At the optB86b-vdW level, ZnAl7 (space group P4/mmm) shows a V/N of 16.3 Å³ per atom.

At the PBE+D3(BJ) level, MoCrSe6 (space group Pm, No. 6) shows a V/N of 26.5 Å³ per atom.

At the PET-OMat-S (machine-learned potential) level, GeSb2Te4 (space group I-4m2, No. 119) (at 1 gigapascals) shows a V/N of 31.7 Å³ per atom.

At the r2SCAN meta-GGA level, CsCl-type RbI (space group Pm-3m, No. 221) shows a V/N of 43.5 Å³ per atom. Measurements on RbI (Fm-3m) find a volume of 49.21 Å³/atom (diffraction).

At the r2SCAN meta-GGA level, PdSn4 (space group Ccce, No. 68) (uniaxial [001] strain of -1.5%) shows a V/N of 24.1 Å³ per atom. When unstrained PdSn4 (Ccce) is measured, the volume is 23.55 Å³/atom (diffraction).

According to GGA-PBEsol, wurtzite Si0.5Ge0.5 (space group P63mc, No. 186) has a V/N of 21.4 Å³ per atom.

At the BLYP level, In2ZrN2S2 (space group P-6m2, No. 187) shows a V/N of 19.1 Å³ per atom.

At the r²SCAN+D3(BJ) level, ordered In0.5Ga0.5Se (space group R3m, No. 160) shows a V/N of 26.8 Å³ per atom.

According to r2SCAN meta-GGA, MnP-type CrP (space group Pnma, No. 62) (-4.5% isotropic strain within the (100) plane) has a V/N of 11.4 Å³ per atom. In experiments on unstrained CrP (Pnma), the volume is 12.47 Å³/atom (diffraction).

According to PET-OMAD-S+D3(BJ) (machine-learned potential), pyrite-type RuS2 (space group Pa-3) has a V/N of 14.1 Å³ per atom. As measured, it has a volume of 14.72 Å³/atom (diffraction).

According to WC, spinel CdIn2O4 (uniaxial [110] strain of +1%) has a V/N of 14.2 Å³ per atom. Measurements on unstrained CdIn2O4 (Fd-3m) find a volume of 13.75 Å³/atom (diffraction).

At the r2SCAN meta-GGA level, B2 NiAl (space group Pm-3m, No. 221) shows a V/N of 11.8 Å³ per atom. Measurements on it find a volume of 11.96 Å³/atom (diffraction).

According to MACE-MPA-0 (machine-learned potential), AgCu5Al6 (space group Pmmm, No. 47) has a V/N of 14.0 Å³ per atom.

According to GGA-PBE, ferroelectric orthorhombic HfO2 (+1% isotropic strain within the (001) plane) has a V/N of 11.4 Å³ per atom. When unstrained HfO2 (P21/c) is measured, the volume is 11.53 Å³/atom (diffraction).

At the GGA-PBEsol level, PbTiO3 (space group Pm-3m, No. 221) (at 5 gigapascals) shows a V/N of 11.7 Å³ per atom. When PbTiO3 (P4mm) at ambient pressure is measured, the volume is 12.62 Å³/atom (298 K, diffraction).

At the PET-OMat-S (machine-learned potential) level, GaAlAs2 (space group C222) shows a V/N of 23.7 Å³ per atom.

According to MACE-MPA-0+D3(BJ) (machine-learned potential), In3GaP3As (space group R3m) has a V/N of 25.2 Å³ per atom.

According to MACE-MPA-0 (machine-learned potential), D022 TaAl3 has a V/N of 15.3 Å³ per atom. Experimentally, it has a volume of 15.75 Å³/atom (293 K, diffraction).

According to LAK, InAuO (space group Cmme, No. 67) (at 12 gigapascals) has a V/N of 17.9 Å³ per atom.

According to GFN1-xTB (tight binding), Ga2AlAs3 (space group Cm, No. 8) (Cm ordering, 50% unlike pairs) has a V/N of 23.2 Å³ per atom.

At the GGA-PBE level, Ta5TiC6 (space group Pmmm) shows a V/N of 11.1 Å³ per atom.

At the GGA-PBEsol level, CoTi (space group Pm-3m) shows a V/N of 12.6 Å³ per atom.

At the SevenNet-l3i5 (machine-learned potential) level, ScHf4N5 (space group I4/m, No. 87) (uniaxial [110] strain of -3%) shows a V/N of 11.5 Å³ per atom.

At the r2SCAN meta-GGA level, SrPd2As2 (space group I4/mmm) shows a V/N of 19.9 Å³ per atom.